{"formula": "Zn2SeTe", "sg": "P2", "xc": "HSE06@PBE", "calculated minimum vertical band gap [eV]": 1.284, "experiment": "ZnSe0.5Te0.5 (alloy, F-43m): band gap 2.3 eV"}
{"formula": "Zr3GeO8", "sg": "I-42m, No. 121", "case": "+1.6% (001) biaxial strain", "xc": "GLLB-SC", "calculated minimum vertical band gap [eV]": 6.856}
{"formula": "Si2GeN4", "sg": "P21/m, No. 11", "case": "shear strain of +1.2% between the [100] and [010] directions", "xc": "DFT-r2SCAN", "calculated minimum vertical band gap [eV]": 4.354}
{"formula": "Ca2HfGeO6", "sg": "P4/mmm, No. 123", "xc": "DFT-r2SCAN", "calculated minimum vertical band gap [eV]": 3.400}
{"formula": "WMo3S5Se3", "sg": "Pm, No. 6", "xc": "HSE06@PBE", "calculated minimum vertical band gap [eV]": 1.723}
{"formula": "PbHgSSe", "sg": "Pmm2", "xc": "DFT-HSE06", "calculated minimum vertical band gap [eV]": 1.619}
{"formula": "InGa2Al2N5", "sg": "Cm, No. 8", "xc": "DFT-PBEsol", "calculated minimum vertical band gap [eV]": 1.599}
{"formula": "Cs4PdNiBi4", "sg": "C2/m", "xc": "DFT-HSE06", "calculated minimum vertical band gap [eV]": 1.301}
{"formula": "InAl2N3", "sg": "Immm, No. 71", "xc": "HSE06@PBE", "calculated minimum vertical band gap [eV]": 3.656}
{"formula": "GeSe2", "case": "sheet, +0.8% biaxial strain in its plane", "xc": "DFT-HSE06", "calculated minimum vertical band gap [eV]": 1.134}
{"formula": "CdI2-type MgBr2", "sg": "P-3m1", "case": "-0.5% biaxial strain in the (0001) plane", "xc": "DFT-r2SCAN", "calculated minimum vertical band gap [eV]": 5.167, "experiment": "unstrained MgBr2 (P-3m1): band gap 8.2 eV"}
{"formula": "rock-salt cesium iodide", "xc": "HSE06@PBE", "calculated minimum vertical band gap [eV]": 4.932, "experiment": "CsI (Pm-3m): band gap 6.14 eV (9 K, three-photon spectroscopy)"}
{"formula": "15R-silicon carbide", "xc": "DFT-PBE", "calculated minimum vertical band gap [eV]": 3.264, "experiment": "SiC (3C, F-43m): smallest direct gap 6.0 eV (298 K)"}
{"formula": "zinc-blende aluminum arsenide", "xc": "HSE06@PBE", "calculated minimum vertical band gap [eV]": 2.794, "experiment": "smallest direct gap 3.02 eV (zincblende, 300 K, earlier measurement quoted from literature)"}
{"formula": "SrF2 (strontium fluoride)", "sg": "Pnma, No. 62", "case": "shear strain of +3.6% between the [001] and [010] directions", "xc": "DFT (LDA)", "calculated minimum vertical band gap [eV]": 6.588}
{"formula": "ordered MoS0.5Se1.5", "sg": "P3m1, No. 156", "case": "-1.5% (0001) biaxial strain", "xc": "HSE06@PBE", "calculated minimum vertical band gap [eV]": 1.889}